plutonium(III) oxysulfide [P3̄m1, trigonal] was studied in r2SCAN, where its volume per atom equals 18.0 Å3/atom. Experiment gives it a volume of 18.13 Å³/atom (diffraction).
Within PBE, LiNi₂Ga intermetallic [Fm3̄m, cubic] is found to have a volume per atom of 11.6 Å3/atom.
Ra2AgO3 [Immm] was studied in r2SCAN, where its magnetic moment per atom equals 0.00 Bohr magnetons per atom.
calcium tetrafluoroborate [P2₁, monoclinic] was studied in DD-r2SCANH, where its computed band gap E_g equals 15.48 eV.
Within PBE, LaPtAl intermetallic [Pnma, orthorhombic] is found to have a mass per unit volume of 9.10 g/cm^3, an energy relative to competing phases of -36 meV atom⁻¹, a cohesive energy per atom of 5.45 eV per atom and a N(E_F) of 0.54 per eV per atom.
TiFeBe₄ intermetallic [P6̄m2, hexagonal] (no spin) was studied in r2SCAN, where its mass per unit volume equals 3.88 g/cm^3, its cohesive energy per atom equals 4.20 eV per atom and its N(E_F) equals 0.33 per eV per atom.
Ruddlesden–Popper cesium tetrachlorocadmate was studied in PBE, where its mass per unit volume equals 3.49 g/cm^3, its energy relative to competing phases equals -8 meV atom⁻¹ and its cohesive energy per atom equals 2.81 eV per atom.
Within PBE, cubic barium fluoride [Fm3̄m, cubic] is found to have a volume per atom of 20.3 Å3/atom. Measurements on BaF2 (Fm-3m) find a volume of 19.86 Å³/atom (diffraction).
Within r2SCAN fit to orders, Monte Carlo, the zinc manganese oxide ZnMn₂O₃ [P4̄m2, tetragonal] (transition: Néel) is found to have an antiferromagnetic ordering temperature T_N by total-energy mapping of 275 K.
lead difluoride [P6̄2m, hexagonal] was studied in r2SCANh, where its magnetic moment per atom equals 0.00 Bohr magnetons per atom.
the lithium aluminum tungsten oxide LiAlW₂O₈ [P2, monoclinic] was studied in r2SCAN, where its volume per atom equals 13.4 Å3/atom.
the strontium manganese ruthenium oxide Sr₂MnRuO₆ [P4/mcc, tetragonal] was studied in a test of r2SCAN's magnetic order (no splitting calculated), where its HSE06-calculated average altermagnetic (AM) splitting of opposite-spin bands equals 0.000 eV.
Within r2SCAN+D4, Lu₂BiS₃Cl₃ [Pmmn, orthorhombic] is found to have a volume per atom of 26.6 Å3/atom.
the potassium copper telluride KCu₃Te₃ [C2/m, monoclinic] was studied in r2SCAN+rVV10, where its magnetic moment per atom equals 0.00 Bohr magnetons per atom.
Within HSE06+D3, bismuth indate [Pnma, orthorhombic] is found to have a computed band gap E_g of 3.77 eV.
CsHgOF [Cmc2₁, orthorhombic] was studied in HSE06, where its volume per atom equals 29.3 Å3/atom.